GFN1-xTB (tight binding) run on WSeS [#187], SL with (m, n) = (2, 2) finished: Voigt–Reuss–Hill shear modulus = 39.55 GPa, Young's modulus (Voigt–Reuss–Hill average) = 97.12 GPa, Poisson's ratio (Voigt–Reuss–Hill average) = 0.228
GGA-PBEsol run on ZrRu₃C [#221] finished: average DOS within approximately ±0.4 eV of the Fermi level = 0.351 states/eV per atom
GFN1-xTB (tight binding) run on wurtzite AlAs [#186] finished: atomic volume = 22 Å^3/atom; vs expt.: AlAs (F-43m): volume 22.67 Å³/atom (diffraction)
GGA-PBE run on BaPbAsI [#25] finished: ΔH_f = -0.7 eV atom⁻¹
optB86b-vdW run on SnSTe, two-dimensional crystal, bilayer, parallel stacking, Te over Te finished: calculated VBM–CBM gap = 0.0 eV
r²SCAN run on tausonite (SrTiO₃) finished: CBM effective mass = 0.60 m_e; vs expt.: electron mass 1.3 m_e (density-of-states, degenerate n-type, Schottky barrier tunnelling)
GGA-PBE run on In2AlAs2Sb [P3m1] finished: calculated VBM–CBM gap = 0.0 eV
GGA-PBEsol run on SrO2 [I4/mmm] finished: ΔH_f = -2.0 eV atom⁻¹; vs expt.: formation enthalpy -640 kJ/mol (298 K)
GGA-PBEsol run on Pd2CoNiGe2Si2 [Pm], 1 + 1 superlattice finished: average DOS within approximately ±0.4 eV of the Fermi level = 0.314 states/eV per atom
LDA run on ScGe2SbS5, sheet (remark: doubtful) finished: electron affinity = 5.6 eV
HSE run on InTe, two-dimensional crystal, parallel bilayer, Te-on-In stacking finished: calculated VBM–CBM gap = 1.6 eV
MACE-MPA-0 (machine-learned potential) run on anti-Ruddlesden–Popper Ca₄As₂O finished: atomic volume = 23 Å^3/atom
GGA-PBEsol run on Ga2Al2SiCO2 [P3m1], 2 + 2 superlattice finished: atomic volume = 14 Å^3/atom
r²SCAN run on Ca₃La₃Pb₂ [#166], SL with (m, n) = (2, 2) finished: atomic volume = 33 Å^3/atom
r2SCAN+rVV10 run on MnFe3Ni3Co [Pmm2], 2 + 2 superlattice finished: average DOS within approximately ±0.4 eV of the Fermi level = 0.813 states/eV per atom, spin polarization ratio near the Fermi energy = -61.01 %, highest spin magnetic moment among all atomic sites = 3.324 μ_B
GGA-PBEsol run on rock-salt CaSe [#225] finished: ρ_calc = 3.897 g/cm3, average nearest-neighbor distance = 2.938 Å, lattice parameter a = 5.876 Å, average distance from Se to its 6 nearest neighbors = 2.938 Å; vs expt.: density 3.8 g/cm³ (cubic, 298 K), a = 5.924 Å